Computed values

HSE06 gives cubic BPO$_{4}$ (F$\bar{4}$3m, no. 216) a calculated bandgap energy of 7.74 eV.
r2SCAN gives Mo3Mn (Fm-3m) a K$_{0}$ of 209 GPa.
PBEsol predicts that Ta2Ni8Cu2Zn5Al3 (R3m) has a K$_{0}$ of 173 GPa.
r²SCAN+U predicts that Lu2NiO4 (P-1) has a ρ of 8.95 g/cm^3 and an E$_{compound}$ − E$_{competing}$ phases of 114 meV per atom.
PBEsol predicts that tetragonal Pa$_{2}$SiC$_{2}$ (I4/mmm, no. 139) has an enthalpy of formation of -0.45 eV atom⁻¹.
diffusion Monte Carlo on cohesion (with LDA's fixed nodes) predicts that Ba2BeP2 (Ibam) has an atomisation energy per atom calculated with diffusion QMC of 3.79 eV atom⁻¹.
r²SCAN+rVV10 gives monoclinic ZrZnBi$_{2}$ intermetallic (C2/m, no. 12) a ρ of 9.90 g/cm^3, an E$_{compound}$ − E$_{competing}$ phases of 80 meV per atom, a cohesive energy E$_{c}$ of 3.42 eV atom⁻¹ and a density of states at the Fermi level of 0.34 per eV per atom.
HSE06 gives trigonal SrI$_{2}$ (strontium iodide) (P$\bar{3}$m1, no. 164) a calculated bandgap energy of 4.66 eV.
r2SCAN predicts that trigonal MgZr(BO$_{3}$)$_{2}$ (P312, no. 149) has an enthalpy of formation of -3.00 eV atom⁻¹.
r²SCAN+DMFT at 600 K with a fixed double counting, paramagnetic predicts that hexagonal MnGe (manganese germanide) (P6/mmm, no. 191) has a DMFT bandgap E$_{g}$ in the PM phase of 0.0 eV, an equal-time local moment from DMFT of 2.46 μB and a long-time local moment from DMFT of 1.67 μB. In experiments on MnGe (P213), the band gap is 0 eV (a metal, no gap).
r²SCAN+rVV10 gives the (102) surface plane of tetragonal Al$_{2}$GeS (I$\bar{4}$2d, no. 122) a surface energy per unit area of 0.94 J/m^2.
r²SCAN+rVV10 gives monoclinic YAl$_{3}$S$_{6}$ (yttrium aluminum sulfide) (Cc, no. 9) a ρ of 2.67 g/cm^3, an E$_{compound}$ − E$_{competing}$ phases of 120 meV per atom and a cohesive energy E$_{c}$ of 4.84 eV atom⁻¹.
r²SCAN+rVV10 predicts that triclinic CsCe(BO$_{3}$)(CN$_{2}$) (P$\bar{1}$, no. 2) has a calculated bandgap energy of 1.34 eV.
HSE06 with spin-orbit coupling gives K2HgSn (P63/mmc) a calculated bandgap energy of 0.37 eV.
r2SCAN predicts that rhombohedral Co$_{7}$H (cobalt hydride) (R$\bar{3}$m, no. 166) has an enthalpy of formation of 0.04 eV atom⁻¹.
r²SCAN+U gives CrMoO3 (R3c) an enthalpy of formation of -2.12 eV atom⁻¹.